{"formula": "MgCu3O4", "sg": "P3m1", "xc": "MACE-MPA-0 (machine-learned potential)", "remark": "without LO-TO splitting", "highest-frequency Γ mode without LO–TO splitting [cm⁻¹]": 522}
{"formula": "ordered PbS0.5Se0.5", "case": "isolated sheet", "xc": "vdW-DF-cx", "remark": "doubtful", "valence band maximum below the vacuum level [eV]": 4.45}
{"formula": "NbN", "sg": "Fm-3m", "xc": "WC", "DOS within ~0.2 eV of E_F [states/eV per atom]": 0.475}
{"formula": "orthorhombic Sn2GeC", "sg": "Pmm2", "xc": "DFT (PBE)", "density [g cm⁻³]": 6.067, "mean nearest-neighbour (NN) spacing [Å]": 2.263, "a [Å]": 3.328, "cell parameter along the b axis [Å]": 4.336, "lattice parameter c [Å]": 6.108, "mean distance between the carbon site and the 4 closest atoms [Å]": 2.174}
{"formula": "trigonal MnNi2Co", "sg": "P3m1", "xc": "DFT (r2SCAN)", "calculated energy gap [eV]": 0.00}
{"formula": "orthorhombic ordered Sn0.25Si0.75O2", "sg": "Cmmm", "case": "-1.6% uniaxial strain along [001]", "xc": "PET-OMat-S (machine-learned potential)", "V/N [Å³/atom]": 9.1}
{"formula": "half-Heusler NbCoSn", "case": "+0.75% biaxial strain in the (001) plane", "xc": "DFT (PBEsol)", "lowest zone-centre optic mode frequency (negative when imaginary) [cm⁻¹]": 205.2}
{"formula": "orthorhombic Co3Ni5B4", "sg": "Amm2", "xc": "MACE-MPA-0 (machine-learned potential)", "V/N [Å³/atom]": 8.8}
{"formula": "orthorhombic Zn2Cd4SeTe5", "sg": "Pmm2", "case": "+1.6% biaxial strain in the (010) plane", "xc": "DFT (PBEsol)", "reciprocal of the direction-averaged inverse hole effective mass [m_0]": 0.133, "strain-induced change in total energy [meV/atom]": 3.494, "average of the two in-plane principal stresses (tension taken as positive) [GPa]": 1.226}
{"formula": "orthorhombic strontium titanium oxide", "sg": "Imma", "xc": "hybrid DFT (HSE06)", "calculated energy gap [eV]": 3.29, "expt.": "SrTiO3 (Pm-3m): band gap = 3.2 eV (powder, photoelectrochemical photocurrent spectrum)"}
{"formula": "monoclinic GeSiCSn", "sg": "Cm", "xc": "DFT (PBE)", "DOS within ~0.2 eV of E_F [states/eV per atom]": 0.284}
{"formula": "hcp Sn", "sg": "P63/mmc", "case": "at 1.5 GPa", "xc": "SevenNet-0 (machine-learned potential)", "lowest zone-centre optic mode frequency (negative when imaginary) [cm⁻¹]": 33.08}
{"formula": "CrTi5ZrN7", "sg": "I4mm", "xc": "DFT (PBEsol)", "V/N [Å³/atom]": 9.6}
{"formula": "CsCl-type RhZr", "case": "on the lattice of CuZr", "xc": "DFT (PBE)", "DOS within ~0.2 eV of E_F [states/eV per atom]": 0.945, "mean Fermi velocity ⟨v_F⟩ [10⁵ m/s]": 5.516}
{"formula": "GeSi2", "sg": "C2/m", "xc": "GFN1-xTB (tight binding)", "V/N [Å³/atom]": 22.7}
{"formula": "HTlO2", "sg": "Pa-3", "xc": "DFT (PBEsol)", "bulk modulus [GPa]": 135}